Simulation summary

MnVSi$_{3}$ (space group Cmcm, orthorhombic) | DFT (PBE) | formation energy: 0.0 eV per atom
MoVS2Se2 (space group P3m1) | optB88-vdW | density of states within about 0.4 eV of the Fermi level: 0.305 states/eV per atom | spin polarisation near the Fermi level: -22.28 % | largest spin moment on one atom: 0.864 μB
Ni$_{3}$PtFe$_{2}$Mn$_{2}$ (space group Amm2, orthorhombic), +0.5% uniaxial strain along [100] | DFT (PBEsol) | longest distance from Mn to its first shell of neighbours: 2.659 Å | mean transverse strain: -0.100 %
I-AuBr (space group I41/amd) | PBE+D3(BJ) | volume: 28 Å³ per atom; vs experiment: volume 27.85 Å³/atom (diffraction)
germanium telluride (GeTe), two-dimensional (2D) nanosheet | MACE-MPA-0 (machine-learned potential) (remark: doubtful: it relaxed to a cell whose proportions differ from the given one's by over 8%) | lowest optical phonon at the zone centre (negative if imaginary): 53.99 cm⁻¹
MoSeTe (space group P-6m2, hexagonal), +1% biaxial strain in the (0001) plane | rev-vdW-DF2 | lattice constant a: 3.451 Å | lattice constant c: 26.93 Å | density: 7.231 g/cm³ | mean distance to the nearest neighbour: 2.632 Å | shortest distance from Te to its first shell of neighbours: 2.717 Å | longest distance from Te to its first shell of neighbours: 2.724 Å
GaAlAsSb (space group P3m1), at 1 GPa | DFT (PBEsol) | change in volume: -1.589 %
SnF$_{2}$Br$_{2}$ (space group Cmmm, orthorhombic) | CHGNet 0.3.0+D3(BJ) (machine-learned potential) | volume: 30 Å³ per atom
BaCaZr2O6 (space group Cmmm) | GW (G0W0 from PBE) | computed band gap: 4.7 eV
PtSnS$_{4}$ (space group P-3m1, trigonal), +2% biaxial strain in the (0001) plane | PBE+D3(BJ) | strain normal to the (0001) plane: -3.086 %
Zr$_{2}$PbSnO$_{6}$ (space group Pmm2, orthorhombic) | DFT (PBE) | electron effective mass: 0.35 electron masses
NbTaN$_{2}$ (space group Pmm2, orthorhombic) | DFT (PBEsol) | formation energy: -1.4 eV per atom
TaNbO4 (space group Pmmm), +0.5% uniaxial strain along [010] | DFT (PBEsol) | density of states within about 0.4 eV of the Fermi level: 0.424 states/eV per atom | energy relative to the unstrained cell: 0.358 meV/atom | uniaxial stress, positive in tension: 2.344 GPa
GaIn$_{3}$N$_{4}$ (space group Pm, monoclinic) | rev-vdW-DF2 | formation energy: -0.1 eV per atom
Zr2AgCu3 (space group P3m1) | r2SCAN meta-GGA | computed band gap: 0.0 eV
B1 thallium chloride | GW (G0W0 from PBEsol) | computed band gap: 3.4 eV; vs experiment: TlCl (CsCl structure, Pm-3m): band gap 3.25 eV (4.2 K, indirect, X6+ to R6-)
dimanganese arsenide (Mn$_{2}$As) (space group P4/nmm, tetragonal), no spin | r2SCAN meta-GGA (remark: doubtful: it includes the strain energy of another functional's geometry) | energy relative to the ferromagnetic start: 757.0 meV per Mn atom
Ta2TiNbV2C4 (space group Pm) | AM05 | volume: 12 Å³ per atom
PdCo (space group P3m1, trigonal), -0.75% uniaxial strain along [1-100] | MACE-MPA-0 (machine-learned potential) | energy relative to the unstrained cell: 0.472 meV/atom | uniaxial stress, positive in tension: -1.499 GPa
ZrHfCl$_{8}$ (space group P2, monoclinic) | PET-OMAD-S+D3(BJ) (machine-learned potential) | volume: 25 Å³ per atom
C15 Pt$_{2}$La (space group Fd-3m, cubic) | WC (remark: doubtful: it includes the strain energy of another functional's geometry) | formation energy: -1.1 eV per atom
KCaZrTaO6 (space group F-43m), at 6 GPa | r2SCAN meta-GGA | volume: 13 Å³ per atom
indium nitride (InN) | GFN1-xTB (tight binding) | volume: 17 Å³ per atom; vs experiment: volume 15.39 Å³/atom (diffraction)
orthorhombic NiTiSi, -1.5% uniaxial strain along [010] | DFT (PBE) | lattice constant a: 6.191 Å | lattice constant b: 3.609 Å | lattice constant c: 7.062 Å | density: 5.669 g/cm³ | mean distance to the nearest neighbour: 2.391 Å | shortest distance from Si to its first shell of neighbours: 2.298 Å; vs experiment: NiTiSi (Pnma): a = 6.148, b = 3.67, c = 7.017 Å (diffraction, on the paper's own axes)